{"formula": "Mo2ReS3Se3", "case": "two-dimensional crystal, in-plane εxx = εyy = +2%", "xc": "PW91", "calculated electronic band gap [eV]": 0.00}
{"formula": "trigonal HfSiC2", "sg": "P3m1", "case": "strained +2.25% in shear between [1-100] and [0001]", "xc": "GW (G0W0 from PBE)", "calculated electronic band gap [eV]": 1.56}
{"formula": "trigonal Cs2TlPb3I9", "sg": "P-3m1", "xc": "DFT-PBE", "effective mass of electrons [m_e]": 0.19}
{"formula": "β-quartz beryllium fluoride", "xc": "DFT-PBE", "wavenumber of the lowest-lying optical phonon at the Brillouin zone centre (negative if imaginary) [cm-1]": -44.92, "average high-frequency dielectric constant": 1.742, "directionally averaged long-wavelength refractive index": 1.320, "birefringence Δn (ne − no)": 0.002, "experimental value": "BeF2 (amorphous): refractive index = 1.275 (visible light, printed wavelength doubtful)"}
{"formula": "rutile-type ZrO2", "sg": "P42/mnm", "xc": "DFT-r2SCAN", "remark": "doubtful: it includes the strain energy of another functional's geometry", "E_f [eV per atom]": -3.74, "experimental value": "ZrO2 (P21/c): formation enthalpy = -1101 kJ/mol (at 298.15 K)"}
{"formula": "monoclinic zinc silicon nitride", "sg": "P21/c", "case": "under biaxial strain of -1.5% in the (001) plane, other dimensions fixed", "xc": "DFT-PBE", "E(ε) − E(0) [meV per atom]": 6.948, "average in-plane normal stress (+ tensile, − compressive) [GPa]": -6.188}
{"formula": "Ti3Cu3Ga2B", "sg": "Amm2", "xc": "PET-OMat-S (machine-learned potential)", "remark": "without LO-TO splitting", "maximum zone-center phonon frequency (no LO-TO splitting) [cm-1]": 495}
{"formula": "tetragonal PbSi2", "sg": "I-4m2", "xc": "MACE-MPA-0 (machine-learned potential)", "volume [Å3/atom]": 26.8}
{"formula": "BaMnSb2", "sg": "I4/mmm", "xc": "DFT (LDA)", "largest on-site spin moment [Bohr magnetons]": 3.709, "experimental value": "ordered moment = 3.95 μB (for Mn, at 4 K, by neutron diffraction, on a single crystal)"}
{"formula": "monoclinic NiSbTe4", "sg": "P2/m", "xc": "DFT-PBE", "calculated electronic band gap [eV]": 0.00}
{"formula": "trigonal TiCrN2", "sg": "P-3m1", "case": "under biaxial strain of +1% in the (0001) plane, other dimensions fixed", "xc": "DFT-PBEsol", "calculated electronic band gap [eV]": 0.00}
{"formula": "ZrW2MoN4", "sg": "P3m1", "xc": "DFT-r2SCAN", "lattice parameter a [angstrom]": 2.894, "lattice parameter c [angstrom]": 11.65, "mass density [g/cm^3]": 12.00, "nearest-neighbor distance averaged over all atoms [angstrom]": 2.183, "d_min(W–first shell) [angstrom]": 2.161, "maximum first-shell bond length around tungsten [angstrom]": 2.210}
{"formula": "monoclinic cobalt monogermanide", "case": "strained +3% in shear between [010] and [100]", "xc": "vdW-DF-cx", "calculated electronic band gap [eV]": 0.00, "experimental value": "unstrained CoGe (P213): band gap = 0 eV (metallic, no gap)"}
{"formula": "hexagonal tantalum nitride", "sg": "P63/mmc", "xc": "DFT-PBEsol", "volume [Å3/atom]": 10.6, "experimental value": "volume = 9.89 Å³/atom (diffraction)"}
{"formula": "boron nitride", "case": "two-dimensional crystal, in-plane εxx = εyy = +3%", "xc": "DFT-PBE", "wavenumber of the lowest-lying optical phonon at the Brillouin zone centre (negative if imaginary) [cm-1]": 805.7}
{"formula": "cubic dititanium carbide", "xc": "DFT (LDA)", "average DOS within approximately ±0.4 eV of the Fermi level [states/eV per atom]": 0.545}
{"formula": "trigonal MoRu2Co3", "sg": "P3m1", "xc": "DFT-PBEsol", "magnetic moment [μB/atom]": 0.51}
{"formula": "HgZn4Se3Te2", "sg": "R3m", "xc": "Stillinger-Weber (force field)", "volume [Å3/atom]": 25.8}
{"formula": "Al2B3N5", "sg": "R3m", "case": "+1.5% uniaxial strain along [0001]", "xc": "DFT-PBEsol", "lattice parameter a [angstrom]": 2.778, "lattice parameter c [angstrom]": 34.82, "mass density [g/cm^3]": 3.349, "nearest-neighbor distance averaged over all atoms [angstrom]": 1.633, "d_min(B–first shell) [angstrom]": 1.534, "maximum first-shell bond length around boron [angstrom]": 1.692}
{"formula": "Al4PSb2As", "sg": "Pm", "xc": "MACE-MPA-0 (machine-learned potential)", "bulk modulus K [GPa]": 66}
{"formula": "W2MoReS8", "sg": "P-6m2", "case": "+1% biaxial strain in the (0001) plane", "xc": "PBE+D3(BJ)", "lattice strain Δd/d0 of the (0001) planes [%]": -0.463}
{"formula": "CoFe", "sg": "Pm-3m", "xc": "LAK", "magnetic moment [μB/atom]": 2.43, "experimental value": "saturation moment per atom = 2.4 μB (nearly complete atomic order)"}
{"formula": "orthorhombic BaSnHf2O6", "sg": "Amm2", "case": "ε_[100] = +0.5%, uniaxial", "xc": "MACE-MPA-0+D3(BJ) (machine-learned potential)", "E(ε) − E(0) [meV per atom]": 0.285, "uniaxial stress σ (positive in tension) [GPa]": 1.256}
{"formula": "GaAl2BN4", "sg": "P3m1", "xc": "DFT-PBE", "directional harmonic mean hole mass ⟨1/mh*⟩⁻¹ [m_e]": 0.658}
{"formula": "tetragonal lanthanum disilicide", "sg": "I4/mmm", "xc": "PET-OMat-S (machine-learned potential)", "E_f [eV per atom]": -0.24, "experimental value": "LaSi2 (I41/amd): formation enthalpy = -183 kJ/mol (298 K)"}
{"formula": "rhombohedral Sc2InGaO6", "sg": "R3", "xc": "DFT-PBEsol", "remark": "doubtful: it includes the strain energy of another functional's geometry", "E_f [eV per atom]": -2.66}
{"formula": "CdHg3Se2Te2", "sg": "Pm", "case": "-1.2% biaxial strain in the (001) plane", "xc": "Stillinger-Weber (force field)", "volume [Å3/atom]": 30.3}
{"formula": "rhombohedral AgCrSeTe", "sg": "R3m", "case": "+1.5% (0001) biaxial strain", "xc": "SevenNet-0 (machine-learned potential)", "volume [Å3/atom]": 24.0}
{"formula": "cadmium iodide", "case": "two-dimensional crystal", "xc": "DFT-PBE", "remark": "without LO-TO splitting", "maximum zone-center phonon frequency (no LO-TO splitting) [cm-1]": 139}
{"formula": "ZrSn3S8", "case": "sheet, +1.5% uniaxial strain in its plane, at right angles to a shortest lattice vector", "xc": "DFT-r2SCAN", "calculated minimum direct band gap [eV]": 1.473}
{"formula": "orthorhombic HfGeSi2O8", "sg": "Cmm2", "xc": "SevenNet-0+D3(BJ) (machine-learned potential)", "wavenumber of the lowest-lying optical phonon at the Brillouin zone centre (negative if imaginary) [cm-1]": 91.84}
{"formula": "monoclinic Si4C", "sg": "C2/m", "xc": "TPSS", "average DOS within approximately ±0.2 eV of the Fermi level [states/eV per atom]": 0.079}